Crystal & Symmetry & Case & Functional & Remark & Result & experiment \\
\hline
Hg$_{3}$Zn & Fm$\bar{3}$m & - & PET-OMat-S (machine-learned potential) & - & E$_{f}$ 0.12 eV atom⁻¹ & - \\
Si$_{3}$GeN$_{4}$SeO & P1 & - & revTPSS & - & calculated minimum direct energy gap 3.932 eV & - \\
BiInGa2O6 & R3 & - & PBEsol & - & CBM effective mass 0.43 m_e & - \\
Mg$_{2}$Ni & C2/m & at 20 GPa & LAK & - & DOS within ~0.4 eV of E$_{F}$ 0.337 states/eV per atom & - \\
SrAl$_{2}$PbO$_{6}$ & P4/mmm & at 1.5 GPa & PET-OMAD-S (machine-learned potential) & - & volume per atom 10.6 Å³/atom & - \\
RbLaSi4 & Pmmm & - & PBEsol & - & volume per atom 26.0 Å³/atom & - \\
YSc$_{2}$AlN$_{4}$ & Cm & +2% biaxial strain in the (001) plane & PBEsol & - & maximum distance from Sc to its first-shell neighbors 2.342 Å; out-of-plane strain normal to (001) -1.863 % & - \\
lanthanum copper oxyselenide & P4/nmm & -1% biaxial strain in the (110) plane & PBEsol & - & volume per atom 17.2 Å³/atom & unstrained LaCuOSe (P4/nmm): volume = 18.19 Å³/atom (diffraction) \\
Ca$_{2}$AlTaO$_{6}$ & P4/mmm & - & PBE & - & second-order elastic constant C$_{13}$ 93.59 GPa; second-order elastic constant C$_{33}$ 292.1 GPa; second-order elastic constant C$_{44}$ 82.06 GPa & - \\
Sr$_{2}$NiAl$_{3}$O$_{8}$ & P2$_{1}$ & - & r2SCAN & - & magnetic moment 0.21 μB per atom & - \\
SrAuAs & P63/mmc & -3% biaxial strain in the (10-10) plane & PBE & doubtful: the k-mesh, or the interpolation on it, may be too coarse & lowest Γ-point phonon frequency excluding acoustic modes (imaginary reported as negative) 47.95 cm^-1 & - \\
Fe$_{2}$PtNi & Pmmm & +3% biaxial strain in the (001) plane & EAM (force field) & - & volume per atom 12.2 Å³/atom & - \\
LaMnZn$_{2}$ & P4/mmm & - & PBEsol & - & volume per atom 18.4 Å³/atom & - \\
Pb$_{2}$SnZr$_{3}$O$_{9}$ & P$\bar{3}$m1 & - & HSEsol & - & calculated minimum direct energy gap 3.176 eV & - \\
Mo$_{2}$SeS$_{3}$ & - & nanosheet, -0.8% biaxial strain in its plane & PBE & - & electron affinity 4.00 eV & - \\
Li$_{2}$AuSn & F$\bar{4}$3m & +2.4% biaxial strain in the (111) plane & revTPSS & - & DOS within ~0.2 eV of E$_{F}$ 0.260 states/eV per atom; mean magnitude of the group velocity on the Fermi surface 10.29 10⁵ m/s & - \\
sodium wolframate & Cmcm & - & PET-OMat-S (machine-learned potential) & - & lowest Γ-point phonon frequency excluding acoustic modes (imaginary reported as negative) 25.59 cm^-1 & - \\
SrPbSnTiO$_{6}$ & I$\bar{4}$ & -0.75% biaxial strain in the (100) plane & LDA & - & unit cell dimension c 7.912 Å; density 7.636 g cm⁻³; avg. NN distance r$_{NN}$ 2.068 Å; shortest center-to-vertex distance in the O coordination polyhedron 1.930 Å; maximum distance from O to its first-shell neighbors 2.029 Å; out-of-plane strain normal to (100) 0.661 % & - \\
Y$_{3}$AlO$_{6}$ & Cm & +2.4% biaxial strain in the (001) plane & PBE & - & CBM effective mass 0.47 m_e & - \\
TlI & Cmcm & - & r2SCAN & - & calculated minimum direct energy gap 2.552 eV & band gap = 2.8 eV \\
cubic indium monoarsenide & F$\bar{4}$3m & +2% uniaxial strain along [111], other dimensions held & PET-MAD-S 1.6+D3(BJ) (machine-learned potential) & - & E$_{strained}$ − E$_{unstrained}$ 3.479 meV/atom; uniaxial stress (tension positive) 1.973 GPa & - \\
Pb3Sn2S2Se3 & R-3m & +2% biaxial strain in the (10-10) plane & PBE & - & a 4.259 Å; unit cell dimension c 53.66 Å; density 6.736 g cm⁻³; avg. NN distance r$_{NN}$ 3.014 Å; shortest center-to-vertex distance in the Sn coordination polyhedron 2.928 Å; maximum distance from Sn to its first-shell neighbors 3.057 Å & - \\
W$_{4}$CoCu & R$\bar{3}$m & - & PBEsol & - & E$_{f}$ 0.92 eV atom⁻¹ & - \\
Si$_{3}$Ge$_{2}$Sn & P3m1 & +1.2% biaxial strain in the (0001) plane & PBEsol & - & E$_{strained}$ − E$_{unstrained}$ 3.270 meV/atom; average in-plane stress (σ$_{xx}$ + σ$_{yy}$)/2 (tensile > 0) 1.906 GPa & - \\